First-principles data

With hybrid DFT (HSE06), we obtain for KNaCu₂TeSe [P3̄m1] (shear strain of +3.6% between the [112̄0] and [11̄00] directions) a calculated lowest direct bandgap of 0.730 eV.

With hybrid DFT (HSE06), we obtain for Sn₃SeTe₂ [C2/c] (lattice parameters set to Pb₃SeTe₂ values) a calculated lowest direct bandgap of 0.322 eV.

Calculations on open-framework silicon (Si24) (-0.8% strain applied along the [001] axis) with DFT (r2SCAN) yield a calculated lowest direct bandgap of 0.767 eV. As measured, unstrained Si (Cmcm) has a smallest direct gap of 1.39 eV (powder, optical absorption edge).

Calculations on HgZn₃S₂Se₂ [R3m] (-1% equibiaxial strain in (0001)) with hybrid DFT (HSE06) yield a calculated lowest direct bandgap of 1.107 eV, an E(ε) − E(0) of 1.893 meV/atom and a mean biaxial stress (tension positive) of -1.205 GPa.

Calculations on YAl₃B₂N₆ [P3m1] (at 10 GPa) with rev-vdW-DF2 yield a calculated lowest direct bandgap of 2.065 eV.

Calculations on Mg₂HfZrN₄ [P2/m] with DFT (PBEsol) yield a calculated lowest direct bandgap of 1.032 eV.

With DFT (PBEsol), we obtain for La₂S₂Te [I4/mmm] a calculated lowest direct bandgap of 1.127 eV.

With TASK, we obtain for Mg₃S₂Te [P3̄m1] a calculated lowest direct bandgap of 3.043 eV.

Calculations on ScAl₅B₂N₈ [P3m1] with hybrid DFT (HSE06) yield a calculated lowest direct bandgap of 3.450 eV.

With hybrid DFT (HSE06), we obtain for ThTlLiSe₃ [Cmcm] a calculated lowest direct bandgap of 2.942 eV and a median optical transition energy of 5.274 eV.

With mBEEF, we obtain for C2N2O6S2 [C2/c] (at 6 GPa) a calculated lowest direct bandgap of 4.098 eV.

With hybrid DFT (HSE06), we obtain for SrCaTiO4 [Cmcm] a calculated lowest direct bandgap of 3.467 eV.